Calculated properties

compound & space group & case & method & remark & result & measured \\
\hline
Nb$_{2}$RuSi$_{2}$ & C2/m, No. 12 & neutral hydrogen interstitial, calculated in a cell of 30 atoms & r2SCAN+rVV10 & - & computed gap between the highest occupied and lowest unoccupied levels 0.000 eV & - \\
TlAlMo$_{2}$O$_{8}$ & P-3m1, No. 164 & neutral oxygen vacancy (2-fold site), calculated in a cell of 36 atoms & evGW0@r2SCAN & - & computed gap between the highest occupied and lowest unoccupied levels 4.149 eV & - \\
α-Cu3V2O8 & P-1 & Ag substituting for Cu (5-fold site), 1 in 6 & HSE06 & - & computed gap between the highest occupied and lowest unoccupied levels 1.941 eV; net spin magnetization integrated over the cell 4 μ_B; highest spin magnetic moment among all atomic sites 0.751 μ_B & - \\
chalcopyrite CuInSe$_{2}$ & - & gold-for-copper substitution, 1-in-8 replacement & PBEsol+D3 & - & computed gap between the highest occupied and lowest unoccupied levels 0.000 eV & - \\
BaTiO$_{3}$ & P2$_{1}$/m, No. 11 & cesium-for-barium substitution, 1-in-6 replacement & DD-r2SCANH & - & computed gap between the highest occupied and lowest unoccupied levels 4.330 eV; net spin magnetization integrated over the cell 1 μ_B; highest spin magnetic moment among all atomic sites 0.726 μ_B & - \\
CuInTe$_{2}$ & I-42d, No. 122 & gallium-for-copper substitution, 1-in-8 replacement & r2SCAN & - & computed gap between the highest occupied and lowest unoccupied levels 0.000 eV & - \\
Mg2HgZn3S6 & Cm & Sb substituting for Zn (site 3 of 3), 1 in 9 & B1WC & - & computed gap between the highest occupied and lowest unoccupied levels 0.958 eV; net spin magnetization integrated over the cell 1 μ_B; highest spin magnetic moment among all atomic sites 0.487 μ_B & - \\
Cu$_{3}$Nb$_{2}$O$_{8}$ & P-1, No. 2 & - & HISS & not the ground state & computed gap between the highest occupied and lowest unoccupied levels 3.903 eV; highest spin magnetic moment among all atomic sites 0.793 μ_B & ordered moment 0.69 μB (triclinic, polar helicoidal magnetic phase, powder, for Cu, 1.6 K) \\